[DFT-PBEsol] Co4Fe2MnNi5 [Pmmm], under an applied pressure of 4 GPa: cell length a = 3.469 Å, b-axis lattice constant = 3.476 Å, cell parameter along the c axis = 10.31 Å, mass density = 9.294 g/cm³, mean NN distance = 2.436 Å, shortest Ni–neighbor distance in the first coordination shell = 2.433 Å
[PBE+D3(BJ)] aluminum arsenide, (001) biaxial strain, ε = +1.5%: cell volume per atom = 23.1 Å^3/atom [experiment: unstrained AlAs (F-43m): volume 22.67 Å³/atom (diffraction)]
[AM05] AlC2MgNi6 [P4/mmm]: electronic density of states near the Fermi level (within about 0.2 eV) = 0.532 states/eV per atom
[rev-vdW-DF2] Mo2Se3Te [P3m1], (0001) biaxial strain, ε = +0.8% (remark: doubtful): CBM effective mass = 0.73 m₀
[LDA+U] Hf3TiO8 [C222], +2% biaxial strain in the (001) plane (remark: doubtful): hole effective mass (harmonic mean over directions) = 2.259 m₀
[DFT (r2SCAN)] Al4CoNi3 [Pm]: electronic density of states near the Fermi level (within about 0.2 eV) = 0.382 states/eV per atom
[SevenNet-0 (machine-learned potential)] Co3Ir [Pmm2], (001) biaxial strain, ε = +2%: strain-induced change in total energy = 6.423 meV per atom, half-trace of the in-plane stress tensor (compression negative) = 4.306 GPa
[DFT (r2SCAN)] calcium hexaboride [Pm-3m], ε = -2.25% along [001], all other strain components zero: strain-induced change in total energy = 7.485 meV per atom, uniaxial stress (tension positive) = -10.56 GPa